First-principles data

Crystal  Space group  Case  Method  Remark  Highest phonon wavenumber at q = 0 (without LO–TO splitting) [cm^-1]  experimental value
ordered LiBa0.5Ca0.5Sb  P-3m1  -  vdW-DF3-opt2  without LO-TO splitting  363  -
Cs2GeCl5I  I4mm  -  r2SCAN  without LO-TO splitting  298  -
Ca1 Cd1 H1 P1  R-3m  -  r2SCAN  without LO-TO splitting  1189  -
Ti3 W2  R-3m  -  HSE06  without LO-TO splitting  256  -
ZrTiGe2O8  Immm  -  rigid-ion Morse (force field)  without LO-TO splitting  1006  -
ordered ZrS1.5Te0.5  Pmn2_1  -  r2SCAN+rVV10  without LO-TO splitting  325  -
Au2 Ba1 La1 Sn2  P-3m1  +1.5% uniaxial strain parallel to [0001]  PBEsol  without LO-TO splitting  156  -
Al9 Nb2 Ti1  Fmmm  at 5 gigapascals  PET-OMat-S (machine-learned potential)  without LO-TO splitting  399  -
Ba2Mg2P2O  I4/mmm  -  r2SCAN  without LO-TO splitting  408  -
MgAg2Al2  C2/m  +2.4% biaxial strain in the (001) plane  PBEsol  without LO-TO splitting  311  -
YOs  P63/mmc  -  PBEsol  without LO-TO splitting  267  -
Co1 Li3 O4  Cmmm  in the Li3IrO4 lattice  PBEsol  without LO-TO splitting  651  -
Al1 Ge1 Ni1  F-43m  +1.6% uniaxial strain parallel to [110]  PBEsol  without LO-TO splitting  294  -
In2TeSe  Cm  +2% uniaxial strain along [010]  HSE06+D3  without LO-TO splitting  212  -
Br6 Cs1 In2 La1  R3  -  r2SCAN  without LO-TO splitting  149  -
SnGe2O6  Ima2  on the lattice of SnSi2O6  PBEsol  without LO-TO splitting  1016  -
Os1 P4  C222_1  in the FeP4 lattice  HSE06  without LO-TO splitting  638  -
F2 S1 Th1  Pmmn  -  r2SCAN  without LO-TO splitting  416  -
Ga2 N2 Nb1 Ti3  P3m1  -  MACE-MPA-0 (machine-learned potential)  without LO-TO splitting  501  -
Hf1 In3 Ti6 V2  Cmmm  -  HSE06  without LO-TO splitting  273  -
orthorhombic SrCuO2  -  at 7.5 gigapascals  PBEsol  without LO-TO splitting  602  SrCuO2 (Cmcm) at ambient pressure: highest zone-centre phonon 580 cm⁻¹ (single crystal, polarized far-infrared reflectivity fit)
Ag2 Au2 O4 Pb1 Sn1  C2  biaxially strained by +0.5% in the (001) plane  PBEsol  without LO-TO splitting  535  -
Cd2 Ni1 O6 Zn3  R3  -  r2SCAN  without LO-TO splitting  546  -
spinel ZnGa2O4  Fd-3m  -1% uniaxial strain parallel to [111]  r2SCAN  without LO-TO splitting  714  unstrained ZnGa2O4 (Fd-3m): highest zone-centre phonon 714 cm⁻¹ (Raman)